crystal  symmetry  system  experimental value  method  volume [Å³/atom]
monoclinic Cu<sub>2</sub>HgSnSe<sub>2</sub>S<sub>2</sub>  C2  -  -  r2SCAN+rVV10  23
1T-HfS2  P-3m1  no spin  -  r2SCAN+rVV10  22
tetragonal ordered Hg<sub>0.55</sub>Cd<sub>0.45</sub>Te<sub>0.2</sub>S<sub>0.8</sub>  P-4  -  -  r2SCAN+rVV10  27
cubic Mg<sub>12</sub>Zn<sub>3</sub>TcTe<sub>16</sub>  I-43m  -  -  r2SCAN+rVV10  32
Na6Ti14N21  P-3  -  -  r2SCAN meta-GGA  11
cubic Y<sub>3</sub>Pd<sub>6</sub>Al<sub>2</sub>  Im-3m  -  -  r2SCAN meta-GGA  19
Li2BeO2  Ibam  -  -  r2SCAN meta-GGA  8
orthorhombic LaZr<sub>2</sub>N<sub>3</sub>  Immm  -  -  r2SCAN meta-GGA  14
orthorhombic ZnGeSe<sub>3</sub>  P222<sub>1</sub>  -  -  r2SCAN meta-GGA  25
tetragonal RbBaZrNbO<sub>6</sub>  P4/nmm  -  -  r2SCAN meta-GGA  14
tetragonal Al<sub>2</sub>SnS<sub>4</sub>  I4  -  -  r2SCAN meta-GGA  24
hexagonal Ca<sub>2</sub>Y<sub>2</sub>O<sub>5</sub>  P6<sub>3</sub>mc  -  -  r2SCAN+rVV10  14
monoclinic Bi<sub>2</sub>TiO<sub>5</sub>  Cm  -  -  r2SCAN meta-GGA  15
CeYAl2O6  R32  -  -  r2SCAN+U  10
monoclinic Rb<sub>2</sub>BaCa<sub>2</sub>ThO<sub>6</sub>  C2/m  -  -  HSEsol  17
orthorhombic ZrAlSi  Cmcm  -  -  r2SCAN meta-GGA  18
monoclinic RbGa<sub>4</sub>O(OH)<sub>3</sub>F<sub>8</sub>  Cm  -  -  r2SCAN meta-GGA  13
BiCu2SbSe2S2  Pmn21  -  -  r2SCAN+D4  23
CuAl2PN4  I-42m  -  -  r2SCAN meta-GGA  10
CaIn2Te4  R-3m  -  -  r2SCAN+rVV10  36
cubic TeO<sub>3</sub>  Im-3  -  TeO3 (R-3c): volume = 11.27 Å³/atom (diffraction)  HSE06 hybrid DFT  12
triclinic In<sub>2</sub>Mo<sub>5</sub>O<sub>10</sub>  P-1  -  -  r2SCAN meta-GGA  14
orthorhombic MgAlSbTe  Pca2<sub>1</sub>  -  -  r2SCAN+rVV10  31
orthorhombic TlBO<sub>3</sub>  Pnma  -  -  r2SCAN+rVV10  12